| compound | symmetry | system | method | result | experiment |
|---|---|---|---|---|---|
| szomolnokite (FeSO4·H2O) | - | - | DFT-r2SCAN | isotropic shear modulus 25.1 GPa; isotropic Young's modulus 64.7 GPa; isotropic Poisson's ratio 0.288; elastic constant C12 58.4 GPa; elastic constant C13 33.5 GPa; elastic constant C44 23.8 GPa | - |
| rock-salt AgBr | Fm-3m | - | DFT-PBEsol | isotropic shear modulus 10.5 GPa; isotropic Young's modulus 29.5 GPa; isotropic Poisson's ratio 0.406; elastic constant C11 77.8 GPa; elastic constant C12 39.6 GPa; elastic constant C13 39.6 GPa | shear modulus = 8.8 GPa, Young's modulus = 25.3 GPa, Poisson's ratio = 0.397 (NaCl type, polycrystal, Voigt average from single-crystal elastic constants), C11 = 56.3 GPa (rock-salt, single crystal, 300 K), C12 = 32.8 GPa (rock salt, single crystal) |
| LaB6 | Pm-3m | - | MS2 | isotropic shear modulus 135 GPa; isotropic Young's modulus 325 GPa; isotropic Poisson's ratio 0.206; elastic constant C11 503 GPa; elastic constant C12 24.1 GPa; elastic constant C13 24.1 GPa | Young's modulus = 478.56 GPa (293 K), Poisson's ratio = 0.2, C11 = 474 GPa (single crystal, 200 K, ultrasonic), C12 = 18 GPa (single crystal, 200 K, ultrasonic) |
| ZnTe | - | - | optB86b-vdW | isotropic shear modulus 22.3 GPa; isotropic Young's modulus 57.7 GPa; isotropic Poisson's ratio 0.293; elastic constant C11 65.6 GPa; elastic constant C12 36.9 GPa; elastic constant C13 36.9 GPa | shear modulus = 23.5 GPa, Young's modulus = 61.1 GPa, Poisson's ratio = 0.3 (isotropic average of measured elastic constants), C11 = 71.34 GPa (cubic, single crystal, 298 K, constant E), C12 = 40.7 GPa (cubic) |
| eulytite (Bi4Si3O12) | - | - | HSEsol | isotropic shear modulus 57.6 GPa; isotropic Young's modulus 134 GPa; isotropic Poisson's ratio 0.163; elastic constant C11 147 GPa; elastic constant C12 25.7 GPa; elastic constant C13 25.7 GPa | - |
| B27 FeB | - | - | revPBE+D3 | isotropic shear modulus 155 GPa; isotropic Young's modulus 399 GPa; isotropic Poisson's ratio 0.286; elastic constant C11 403 GPa; elastic constant C12 273 GPa; elastic constant C13 200 GPa | Young's modulus = 343.23 GPa (293 K), Poisson's ratio = 0.15 |
| K2Hg(CN)4 | Fd-3m | - | DFT-PBE | isotropic shear modulus 3.36 GPa; isotropic Young's modulus 9.37 GPa; isotropic Poisson's ratio 0.395; elastic constant C11 20.6 GPa; elastic constant C12 12.1 GPa; elastic constant C13 12.1 GPa | - |
| Cu3SbSe4 | I-42m | - | vdW-DF-cx | isotropic shear modulus 19.3 GPa; isotropic Young's modulus 52.8 GPa; isotropic Poisson's ratio 0.367; elastic constant C11 83.4 GPa; elastic constant C12 58.6 GPa; elastic constant C13 57.8 GPa | shear modulus = 19 GPa (298 K), Young's modulus = 53 GPa (298 K), Poisson's ratio = 0.3 (polycrystal, 96.6% dense, 295 K, from measured sound velocities) |
| Pt | Fm-3m | - | optB88-vdW | isotropic shear modulus 46.8 GPa; isotropic Young's modulus 132 GPa; isotropic Poisson's ratio 0.411; elastic constant C11 298 GPa; elastic constant C12 220 GPa; elastic constant C13 220 GPa | shear modulus = 61 GPa (fcc, commercial purity), Young's modulus = 170 GPa (fcc, 293 K), Poisson's ratio = 0.397 (fcc, 298 K, annealed), C11 = 347 GPa (cubic, single crystal, 298 K), C12 = 245.8 GPa (single crystal, 300 K, inelastic X-ray scattering) |
| half-Heusler ZrCoSb | F-43m | - | optB88-vdW | isotropic shear modulus 76.4 GPa; isotropic Young's modulus 193 GPa; isotropic Poisson's ratio 0.265; elastic constant C11 266 GPa; elastic constant C12 72.4 GPa; elastic constant C13 72.4 GPa | Young's modulus = 207 GPa (half-Heusler, polycrystal, PEM) |
| layered LiCoO2 | R-3m | - | MS2 | isotropic shear modulus 102 GPa; isotropic Young's modulus 253 GPa; isotropic Poisson's ratio 0.242; elastic constant C11 395 GPa; elastic constant C12 108 GPa; elastic constant C13 68.2 GPa | shear modulus = 80 GPa (pulse-echo ultrasound), Young's modulus = 198 GPa (pulse-echo ultrasound), Poisson's ratio = 0.24 (pulse-echo ultrasound) |
| chalcopyrite CuAlS2 | - | - | OFR2 | isotropic shear modulus 35.9 GPa; isotropic Young's modulus 95.2 GPa; isotropic Poisson's ratio 0.323; elastic constant C11 118 GPa; elastic constant C12 72.5 GPa; elastic constant C13 76.0 GPa | - |
| C16 Zr2Ni | I4/mcm | - | BLYP | isotropic shear modulus 12.9 GPa; isotropic Young's modulus 37.3 GPa; isotropic Poisson's ratio 0.444; elastic constant C11 147 GPa; elastic constant C12 117 GPa; elastic constant C13 85.7 GPa | C11 = 159 GPa (CuAl2 (C16) type), C12 = 134 GPa (CuAl2 (C16) type), C13 = 85 GPa (CuAl2 (C16) type); Zr2Ni (I4/mcm): Young's modulus = 76.82 GPa (polycrystal, film, nanoindentation) |
| andradite (Ca3Fe2Si3O12) | - | - | r2SCAN+U | isotropic shear modulus 87.8 GPa; isotropic Young's modulus 222 GPa; isotropic Poisson's ratio 0.262; elastic constant C11 285 GPa; elastic constant C12 90.1 GPa; elastic constant C13 90.1 GPa | shear modulus = 90 GPa (andradite garnet), C11 = 289 GPa (andradite, garnet, single crystal, 298 K, 96 mol% andradite), C12 = 92 GPa (andradite, garnet, single crystal, 298 K, 96 mol% andradite) |
| zircon-type DyVO4 | - | - | DFT-r2SCAN | isotropic shear modulus 53.9 GPa; isotropic Young's modulus 144 GPa; elastic constant C11 259 GPa; elastic constant C12 52.0 GPa; elastic constant C13 91.3 GPa; elastic constant C33 324 GPa | C11 = 242 GPa, C12 = 50 GPa (tetragonal I4_1/amd, 298 K, Brillouin scattering) |
| rock-salt SmS | - | 4f in valence | DFT (LDA) | isotropic shear modulus 51.2 GPa; isotropic Young's modulus 124 GPa; isotropic Poisson's ratio 0.216; elastic constant C11 201 GPa; elastic constant C12 8.8 GPa; elastic constant C13 8.8 GPa | shear modulus = 36.5 GPa (NaCl type, polycrystal), Young's modulus = 88.18 GPa (NaCl type, polycrystal), Poisson's ratio = 0.208 (NaCl type, polycrystal), C11 = 122 GPa, C12 = 12 GPa (cubic) |
| perovskite KNiF3 | - | - | DFT-r2SCAN | isotropic shear modulus 45.6 GPa; isotropic Young's modulus 116 GPa; isotropic Poisson's ratio 0.275; elastic constant C11 164 GPa; elastic constant C12 46.7 GPa; elastic constant C13 46.7 GPa | shear modulus = 45.6 GPa (perovskite, 298 K, Hill average of measured single-crystal constants, ultrasonic pulse), Poisson's ratio = 0.273 (perovskite, 298 K, Hill average of measured single-crystal constants, ultrasonic pulse) |
| ferroelectric LiNbO3 | R3c | - | r2SCAN+rVV10 | isotropic shear modulus 70.5 GPa; isotropic Young's modulus 177 GPa; isotropic Poisson's ratio 0.258; elastic constant C11 215 GPa; elastic constant C12 66.0 GPa; elastic constant C13 73.9 GPa | shear modulus = 68 GPa, Young's modulus = 170 GPa, Poisson's ratio = 0.25, C11 = 203 GPa (single crystal), C12 = 53 GPa (trigonal, single crystal, 298 K), C13 = 75 GPa (single crystal) |
| rock-salt YSb | Fm-3m | - | r2SCAN+D3 | isotropic shear modulus 41.6 GPa; isotropic Young's modulus 103 GPa; isotropic Poisson's ratio 0.240; elastic constant C11 162 GPa; elastic constant C12 18.2 GPa; elastic constant C13 18.2 GPa | - |
| rock-salt NaF | Fm-3m | - | vdW-DF3-opt2 | isotropic shear modulus 33.7 GPa; isotropic Young's modulus 82.7 GPa; isotropic Poisson's ratio 0.226; elastic constant C11 110 GPa; elastic constant C12 20.7 GPa; elastic constant C13 20.7 GPa | shear modulus = 30.7 GPa, Young's modulus = 76 GPa, Poisson's ratio = 0.236 (isotropic average of measured elastic constants), C11 = 97 GPa (cubic, single crystal, 298 K), C12 = 24.4 GPa (rock-salt) |
| NH4Cl | P-43m | - | r2SCAN+D3 | isotropic shear modulus 15.5 GPa; isotropic Young's modulus 39.3 GPa; isotropic Poisson's ratio 0.268; elastic constant C11 49.5 GPa; elastic constant C12 17.7 GPa; elastic constant C13 17.7 GPa | - |
| xenotime-type LuPO4 | - | - | DFT-PBEsol | isotropic shear modulus 72.1 GPa; isotropic Young's modulus 188 GPa; isotropic Poisson's ratio 0.301; elastic constant C11 291 GPa; elastic constant C12 33.4 GPa; elastic constant C13 105 GPa | shear modulus = 73.3 GPa (Hill average of elastic constants measured by Brillouin scattering), Young's modulus = 192.1 GPa (Hill average of elastic constants measured by Brillouin scattering), Poisson's ratio = 0.31 (Hill average of elastic constants measured by Brillouin scattering), C11 = 320 GPa (Brillouin scattering), C12 = 36 GPa (Brillouin scattering), C13 = 115 GPa (Brillouin scattering) |
| Ru | - | - | DFT (LDA) | isotropic shear modulus 225 GPa; isotropic Young's modulus 561 GPa; isotropic Poisson's ratio 0.247; elastic constant C11 661 GPa; elastic constant C12 219 GPa; elastic constant C13 206 GPa | shear modulus = 173 GPa (hcp), Young's modulus = 414 GPa (annealed), Poisson's ratio = 0.251 (hcp), C11 = 576.3 GPa (hexagonal, single crystal, 293 K, ultrasonic), C12 = 188 GPa, C13 = 168.2 GPa (hcp) |
| hcp Dy | - | - | RPBE | isotropic shear modulus 26.2 GPa; isotropic Young's modulus 64.1 GPa; isotropic Poisson's ratio 0.225; elastic constant C11 73.2 GPa; elastic constant C12 21.3 GPa; elastic constant C13 20.3 GPa | shear modulus = 25.4 GPa (hcp), Young's modulus = 61.4 GPa (α, hexagonal), Poisson's ratio = 0.243 (hcp), C11 = 77.5 GPa (hexagonal, single crystal, 4.2 K), C12 = 26.16 GPa (α, hcp, single crystal, 298 K, adiabatic), C13 = 21.8 GPa (hexagonal, single crystal, 298 K) |